Simulation summary

Q: What does SevenNet-0 (machine-learned potential) give for monoclinic GeSiN$_{2}$O (P2$_{1}$) ((100) plane strained biaxially by -1.5%)?
A: The mean atomic volume is 13 Å3/atom.

Task: estimate the LDA result for WCu (Cmme).
Answer: mean atomic volume 13 Å3/atom

Task: estimate the GFN1-xTB (tight binding) result for CuBr (Pa-3).
Answer: mean atomic volume 22 Å3/atom
Experimentally, CuBr (F-43m) has a volume of 23.09 Å³/atom (diffraction).

Task: estimate the rVV10 result for Pb3Ge2 (R-3m).
Answer: mean atomic volume 28 Å3/atom

Task: estimate the PBE result for Cd6HgTe7 (R3m).
Answer: mean atomic volume 36 Å3/atom

Task: estimate the r2SCAN result for Zr$_{2}$InC MAX phase ((0001) plane strained biaxially by +1%).
Answer: mean atomic volume 19 Å3/atom

Q: What does BLYP give for hexagonal Fe$_{3}$Sn (P6$_{3}$/mmc) (opposite spins on successive (0001) layers)?
A: The mean atomic volume is 15 Å3/atom.
As measured, Fe3Sn (P63/mmc) has a volume of 13.98 Å³/atom (diffraction).

Q: What does PBEsol give for tetragonal ordered In$_{0.75}$Al$_{0.25}$S (I$\bar{4}$2m)?
A: The mean atomic volume is 23 Å3/atom.

Task: estimate the PBE result for cubic LaTiO$_{3}$.
Answer: mean atomic volume 12 Å3/atom
Measurements on it find a volume of 12.05 Å³/atom (diffraction).

Q: What does PBEsol give for orthorhombic InSbSeTe$_{2}$ (Imm2) ((001) plane strained biaxially by -1.2%)?
A: The mean atomic volume is 28 Å3/atom.

Q: What does PBEsol give for orthorhombic Li$_{12}$Au$_{4}$SO$_{11}$ (Amm2)?
A: The mean atomic volume is 11 Å3/atom.

Q: What does SevenNet-l3i5 (machine-learned potential) give for GaScBN3 (P3m1)?
A: The mean atomic volume is 11 Å3/atom.

Task: estimate the WC result for hexagonal Li$_{2}$ZnVO$_{4}$ (P$\bar{6}$m2).
Answer: mean atomic volume 10 Å3/atom

Q: What does PBE give for hexagonal Ta$_{2}$CrN$_{3}$ (P$\bar{6}$2m)?
A: The mean atomic volume is 11 Å3/atom.

Q: What does GFN1-xTB (tight binding) give for Si5Ge3Sn2 (R3m) (-0.75% biaxial strain in the (0001) plane)?
A: The mean atomic volume is 24 Å3/atom.

Task: estimate the PET-MAD-S 1.6+D3(BJ) (machine-learned potential) result for monoclinic Bi$_{2}$Sb$_{2}$Se$_{3}$Te$_{3}$ (Cm) ((001) plane strained biaxially by +1.5%).
Answer: mean atomic volume 31 Å3/atom

Q: What does PBEsol give for TiO$_{2}$(B) ((001) plane strained biaxially by -3%)?
A: The mean atomic volume is 11 Å3/atom.
When unstrained TiO2 (P42/mnm) is measured, the volume is 10.40 Å³/atom (diffraction).

Task: estimate the revPBE result for 6H-SiC (P63mc).
Answer: mean atomic volume 11 Å3/atom
Experiment gives it a volume of 10.36 Å³/atom (6-layer polytype, diffraction).

Q: What does PBE give for rhombohedral GeSe?
A: The mean atomic volume is 23 Å3/atom.
Experiment gives GeSe (Pnma) a volume of 22.91 Å³/atom (diffraction).

Task: estimate the PBE result for cubic PbCaTiSnO$_{6}$ (F$\bar{4}$3m).
Answer: mean atomic volume 13 Å3/atom

Q: What does PBE give for hexagonal ScCo$_{3}$B$_{2}$ (P6/mmm) ((11$\bar{2}$0) plane strained biaxially by +0.75%)?
A: The mean atomic volume is 10 Å3/atom.
In experiments on unstrained ScCo3B2 (P6/mmm), the volume is 10.27 Å³/atom (diffraction).

Task: estimate the MACE-MPA-0 (machine-learned potential) result for trigonal Mg$_{2}$CdZn$_{3}$O$_{6}$ (P3m1).
Answer: mean atomic volume 13 Å3/atom

Task: estimate the r2SCAN result for tetragonal ordered InAs$_{0.5}$Sb$_{0.5}$ (P$\bar{4}$m2) (pressurized to 4.5 GPa).
Answer: mean atomic volume 29 Å3/atom

Q: What does MACE-MPA-0 (machine-learned potential) give for monoclinic ordered Ge$_{0.25}$Si$_{0.75}$O$_{2}$ (C2)?
A: The mean atomic volume is 16 Å3/atom.